Calculations on the scandium indium tungsten nitride Sc₁₅InW₁₆N₄₈ in R3 with r2SCANh yield a formation energy per atom of -1.03 eV/atom. With r2SCAN meta-GGA, we obtain for the lithium titanium niobium germanide LiTi₁₆Nb₈Ge₁₆ in P4/m (no spin) a formation energy per atom of -0.61 eV/atom. With r2SCAN+U, we obtain for Mo₃₁PO₄₈ in R3 a formation energy per atom of -1.90 eV/atom. Calculations on double perovskite La₂MgSnO₆ with r2SCAN+rVV10 yield a formation energy per atom of -3.15 eV/atom. With r2SCAN meta-GGA, we obtain for intermetallic Rh₂Pd₃ in R3̄m a formation energy per atom of 0.03 eV/atom. Calculations on Fe65Si63 in Pm-3m (no spin) with r2SCAN meta-GGA yield a formation energy per atom of -0.26 eV/atom. Calculations on Yb3Al5O12 in Ia-3d with HSE06 hybrid DFT yield a formation energy per atom of -3.29 eV/atom. With r2SCAN+rVV10, we obtain for the titanium telluride TiTe₅ in Cmcm a formation energy per atom of -0.41 eV/atom. Experimentally, CaZrO3 (Pnma) has a formation enthalpy of -1776 kJ/mol, or -3.682 eV/atom (powder, 298.15 K, hydrofluoric acid solution calorimetry). With HSE06 hybrid DFT, we obtain for the calcium zirconium oxide CaZrO₃ in R3c a formation energy per atom of -3.42 eV/atom. Calculations on intermetallic RhSn in P2₁3 with r2SCAN meta-GGA yield a formation energy per atom of -0.46 eV/atom. Calculations on Be₁₆Ge₁₅CAs₃₂ in P4̄ with r2SCANh yield a formation energy per atom of -0.21 eV/atom. With r2SCAN meta-GGA, we obtain for Ba₉Sc₂Si₆O₂₄ in R3̄ a formation energy per atom of -3.33 eV/atom. Experiment gives Sb2Se3 (Pnma) a formation enthalpy of -127.7 kJ/mol, or -0.2647 eV/atom (298 K). Calculations on Sb₂Se₃ in Pnma with HSE06+D3 yield a formation energy per atom of -0.28 eV/atom. With r2SCAN meta-GGA, we obtain for the ruthenium vanadium silicide Ru₂VSi in Fm3̄m a formation energy per atom of -0.64 eV/atom. With r2SCAN meta-GGA, we obtain for NiGaCrO4 in P4122 a formation energy per atom of -2.00 eV/atom. Calculations on the zirconium tantalum telluride Zr₂TaTe₆ in C2/m with rev-vdW-DF2 yield a formation energy per atom of -0.69 eV/atom. With r2SCAN meta-GGA, we obtain for Cu₈Ga₇BO₁₆ in P1 a formation energy per atom of -1.37 eV/atom. With r2SCAN meta-GGA, we obtain for HfZrCN in R3m a formation energy per atom of -1.55 eV/atom. With r2SCAN+rVV10, we obtain for Hg₂CdTeS₂ in Cmc2₁ a formation energy per atom of -0.33 eV/atom. Calculations on orthorhombic Y2Mo3O12 in Pbcn with r2SCAN+U yield a formation energy per atom of -2.62 eV/atom. With r2SCAN+rVV10, we obtain for the scandium titanium nitride Sc₂TiN₃ in I4/mmm a formation energy per atom of -2.16 eV/atom. Calculations on Cu3In in Pmmn with r2SCAN meta-GGA yield a formation energy per atom of -0.01 eV/atom. With r2SCAN meta-GGA, we obtain for Ag₁₆Cu₈ReP₇Se₃₂ in P1 a formation energy per atom of -0.16 eV/atom. With HSE06 hybrid DFT, we obtain for zircon-type ScVO₄ a formation energy per atom of -3.00 eV/atom.